Compound & Symmetry & Theory & Remark & Result & experiment \\
\hline
LuCd$_{4}$O(BO$_{3}$)$_{3}$ & Cm, no. 8 & AM05 & - & lattice constant a 7.910 angstrom; unit cell dimension b 15.712 angstrom; c-axis lattice parameter 3.450 angstrom; β 99.73 deg & - \\
LiBaB$_{9}$O$_{15}$ & R$\bar{3}$c, no. 167 & RPBE & - & lattice constant a 11.326 angstrom; c-axis lattice parameter 17.376 angstrom & a = 10.982, c = 17.067 Å (diffraction) \\
NH$_{4}$Cl & P$\bar{4}$3m, no. 215 & LAK & - & lattice constant a 3.827 angstrom & - \\
wolframite InTaO$_{4}$ & - & optB86b-vdW & - & lattice constant a 4.854 angstrom; unit cell dimension b 5.830 angstrom; c-axis lattice parameter 5.188 angstrom; β 91.28 deg & a = 4.832 Å (powder XRD, on the paper's own axes) \\
orthorhombic perovskite LaScO$_{3}$ & - & B3LYP & - & lattice constant a 5.851 angstrom; unit cell dimension b 8.161 angstrom; c-axis lattice parameter 5.708 angstrom & a = 5.791, b = 8.095, c = 5.68 Å (diffraction, on the paper's own axes) \\
bcc Cs & - & r2SCAN meta-GGA & - & lattice constant a 6.275 angstrom & a = 6.05 Å (50 K) \\
SrCd2Sb2 & P-3m1 & revPBE+D3 & - & lattice constant a 4.693 angstrom; c-axis lattice parameter 7.680 angstrom & a = 4.709, c = 7.822 Å (diffraction) \\
spinel CdCr$_{2}$O$_{4}$ & - & HSE06 hybrid DFT & - & lattice constant a 8.598 angstrom & a = 8.567 Å (spinel) \\
cubic Dy$_{2}$O$_{3}$ & - & revTPSS & - & lattice constant a 10.610 angstrom & a = 10.65 Å (D5_3 (bixbyite type), diffraction) \\
rock-salt CeN & - & rVV10 & - & lattice constant a 5.110 angstrom & a = 5.011 Å (NaCl type) \\
EuWO4 & I41/a & revPBE+D3 & D3 may have made this false & lattice constant a 5.392 angstrom; c-axis lattice parameter 11.809 angstrom & a = 5.411, c = 11.936 Å (scheelite type) \\
orthorhombic SiSe$_{2}$ & - & rev-vdW-DF2 & - & lattice constant a 5.986 angstrom; unit cell dimension b 9.437 angstrom; c-axis lattice parameter 5.898 angstrom & a = 5.76, b = 6.03, c = 9.76 Å (diffraction, on the paper's own axes) \\